crystal; symmetry; measured; theory; remark; volume [Å³/atom]
K2NaCrF6; Fm-3m; volume = 14.17 Å³/atom (293 K, diffraction); GGA-PBEsol; -; 14
Y4HfC5; I4/m; -; GAM; -; 16
SrScAgSSe2; Cmcm; -; GGA-PBEsol; -; 22
HfMn2O3; P-62c; -; HSE03; -; 12
ordered Sr0.5Ca0.5AuIn; C2/m; -; GGA-PBEsol; -; 25
MgLa2Co2; P4/mbm; -; r2SCAN meta-GGA; -; 22
ordered SnHf0.75Zr0.25S3; Pm; -; GGA-PBEsol; -; 23
GaAl2B2P5; Imm2; -; r2SCAN meta-GGA; -; 17
Mg5Rh4Ga2; P-1; -; PET-OMat-S (machine-learned potential); -; 17
Cd3Se2Te; Imm2; -; bond-order (force field); -; 30
RbF2; I4/mmm; -; HISS+SOC; -; 19
SrRuNiSi2; I-4m2; -; MACE-MPA-0 (machine-learned potential); -; 18
PtPd2Al; I4/mcm; -; PET-OMAD-S (machine-learned potential); -; 14
BaAu2P4; Fddd; volume = 22.54 Å³/atom (293 K, diffraction); GGA-PBEsol; -; 22
Hf4ZrSTe9; Cm; -; r2SCAN+D3(BJ); -; 30
TaTi2WMo2; P4/mmm; -; r2SCAN meta-GGA; -; 16
MgPt4NiPd3; Fmm2; -; GGA-PBEsol; -; 14
TlHgInCl6; P312; -; SOGGA11; doubtful: it relaxed to a cell whose proportions differ from the given one's by over 8%; 40
UWN4; P4/mmm; -; PET-OMat-S (machine-learned potential); -; 11
Co2Ni5Ir; I4/mmm; -; r2SCAN meta-GGA; -; 11
HfSeH2; R-3m; -; rVV10; -; 13
TiCu2Al; P6_3/mmc; TiCu2Al (Fm-3m): volume = 13.66 Å³/atom (diffraction); r2SCAN meta-GGA; -; 14
magnesium ditantalate; C2/m; MgTa2O6 (P42/mnm): volume = 11.38 Å³/atom (diffraction); PET-OMAD-S (machine-learned potential); -; 12
CoGa2Al6; Immm; -; GGA-PBEsol; -; 17
TiMoN; P4/nmm; -; GGA-PBEsol; -; 12
Sc5B; C2/m; -; PET-MAD-S 1.6 (machine-learned potential); -; 22
ordered In1.5Ga0.5S3; P1; -; r2SCAN meta-GGA; -; 26
Ti4NbMo3Fe4; P2/m; -; GGA-PBEsol; -; 14
Ga3BN4; P-43m; -; GGA-PBEsol; -; 10
VW4Si3; I4/mcm; -; MACE-MPA-0 (machine-learned potential); -; 14
Ti4PdAu; P4/mmm; -; r2SCAN+SOC; -; 16
MgHfSb; P4/nmm; -; r2SCAN+SOC; -; 23